Ba2OI2 (space group Ibam, #72), -2.25% biaxial strain in the (001) plane, other dimensions held
functional: PBE
computed smallest direct gap: 3.185 eV

VFeP (space group F-43m)
functional: SCAN
computed smallest direct gap: 1.331 eV

Zn3CdSe3Te (space group Cm, #8), -3.6% uniaxial strain along [010], other dimensions held
functional: HSE06@PBE
computed smallest direct gap: 1.094 eV

GeSiO4 (space group P2, #3), on the lattice of TiSiO4
functional: PBEsol0
computed smallest direct gap: 5.864 eV

Al4ZnMgO8 (space group F-43m, #216), +3.6% biaxial strain in the (001) plane
functional: HSE06@PBE
computed smallest direct gap: 5.816 eV

Cu2CsBr3 (space group Cmcm, #63), -1% uniaxial strain along [010]
functional: r2SCAN
computed smallest direct gap: 1.886 eV
experiment: unstrained Cu2CsBr3 (Cmcm): optical gap 3.89 eV (powder, photoluminescence excitation peak at room temperature)

Al2In3As5 (space group R3m, #160), -1% biaxial strain in the (0001) plane
functional: optB88-vdW
computed smallest direct gap: 0.197 eV

Cr3WO12 (space group Pm, #6), on the lattice of WMo3O12
functional: HSE06
remark: doubtful
computed smallest direct gap: 2.154 eV

Ag2As2SnS6 (space group P-3, #147)
functional: r2SCAN
computed smallest direct gap: 0.695 eV

GaLiC (space group P6_3/mmc, #194)
functional: GW (G0W0@LDA)
computed smallest direct gap: 2.215 eV

BaAlSiH (space group P3m1), +3% biaxial strain in the (10-10) plane, other dimensions held
functional: HSE06@PBE
computed smallest direct gap: 1.577 eV

MgCd3Zn4O8 (space group P3m1), +2% biaxial strain in the (0001) plane, other dimensions held
functional: PBEsol
computed smallest direct gap: 0.325 eV